First-principles data

CdHg2BeTe4 (No. 82) was studied in DFT (PBEsol) (remark: without LO-TO splitting), where its highest optical phonon frequency at Γ equals 430 cm^-1.
Nb2VRh (No. 40) was studied in SevenNet-0 (machine-learned potential) (remark: without LO-TO splitting), where its highest optical phonon frequency at Γ equals 184 cm^-1.
Au2AgPd3In2 (No. 21) was studied in SevenNet-l3i5 (machine-learned potential) (remark: without LO-TO splitting), where its highest optical phonon frequency at Γ equals 160 cm^-1.
Within r2SCAN+rVV10, SnMgSe2 (No. 186) (remark: without LO-TO splitting) is found to have a highest optical phonon frequency at Γ of 306 cm^-1.
Within SevenNet-0 (machine-learned potential), YZr2N3 (No. 139) (remark: without LO-TO splitting) is found to have a highest optical phonon frequency at Γ of 464 cm^-1.
Na2SrSnI6 (No. 146) was studied in DFT (PBEsol) (remark: without LO-TO splitting), where its highest optical phonon frequency at Γ equals 145 cm^-1.
FeRu3Ga12 (No. 38) ((001) in-plane biaxial strain of +3.6%) was studied in hybrid DFT (HSE06) (remark: without LO-TO splitting), where its highest optical phonon frequency at Γ equals 340 cm^-1.
Within DFT (r2SCAN), Sn6SiO8 (No. 216) (pressure: 10 GPa) (remark: without LO-TO splitting) is found to have a highest optical phonon frequency at Γ of 939 cm^-1.
Within hybrid DFT (HSE06), ZrV2CuN (No. 123) (remark: without LO-TO splitting) is found to have a highest optical phonon frequency at Γ of 761 cm^-1.
CaCu2In (No. 123) was studied in PET-OMAD-S (machine-learned potential) (remark: without LO-TO splitting), where its highest optical phonon frequency at Γ equals 228 cm^-1.
VW (No. 227) ((111) in-plane biaxial strain of +1.5%) was studied in DFT (PBEsol) (remark: without LO-TO splitting), where its highest optical phonon frequency at Γ equals 288 cm^-1.
ordered Ga0.2Al0.8N (No. 160) (pressure: 8 GPa) was studied in DFT (r2SCAN) (remark: without LO-TO splitting), where its highest optical phonon frequency at Γ equals 901 cm^-1.
InAlS3 (No. 160) was studied in rev-vdW-DF2 (remark: without LO-TO splitting), where its highest optical phonon frequency at Γ equals 493 cm^-1.
Within hybrid DFT (HSE06), MgPbSSe (No. 123) (remark: without LO-TO splitting) is found to have a highest optical phonon frequency at Γ of 183 cm^-1.
Within DFT (PBEsol), ordered Sn0.5Ge0.5 (No. 25) (remark: without LO-TO splitting) is found to have a highest optical phonon frequency at Γ of 234 cm^-1.
Mg3Mn2HgSe6 (P3m1) (on the lattice of Mg3Mn2HgS6) was studied in DFT (r2SCAN) (remark: without LO-TO splitting), where its highest optical phonon frequency at Γ equals 370 cm^-1.
Within DFT (PBEsol), ZrO2 (No. 137) (under uniaxial strain of +1% in the [100] direction) (remark: without LO-TO splitting) is found to have a highest optical phonon frequency at Γ of 640 cm^-1. As measured, unstrained ZrO2 (tetragonal, P42/nmc) has a highest zone-centre phonon of 648 cm⁻¹ (powder, Raman spectroscopy).
ordered Mg0.25Cd0.75S (No. 160) was studied in DFT (PBEsol) (remark: without LO-TO splitting), where its highest optical phonon frequency at Γ equals 360 cm^-1.
Within MACE-MPA-0+D3(BJ) (machine-learned potential), ordered K0.4Li0.6I (No. 12) (remark: without LO-TO splitting) is found to have a highest optical phonon frequency at Γ of 324 cm^-1.
SrVF6 (No. 166) ((11-20) in-plane biaxial strain of +2%) was studied in DFT (PBEsol) (remark: without LO-TO splitting), where its highest optical phonon frequency at Γ equals 616 cm^-1.
LuAl2Si2 (P-3m1) (+0.8% biaxial strain in the (0001) plane) was studied in DFT (PBEsol) (remark: without LO-TO splitting), where its highest optical phonon frequency at Γ equals 375 cm^-1.
monoclinic As2Se3 was studied in HSE06+D3(BJ) (remark: without LO-TO splitting), where its highest optical phonon frequency at Γ equals 293 cm^-1.
Na2SrGeI6 (No. 146) (in the Na2SrSnI6 lattice) was studied in DFT (PBEsol) (remark: without LO-TO splitting), where its highest optical phonon frequency at Γ equals 143 cm^-1.
Within DFT (r2SCAN), CsK2RhCl6 (No. 148) (pressure: 6 GPa) (remark: without LO-TO splitting) is found to have a highest optical phonon frequency at Γ of 329 cm^-1.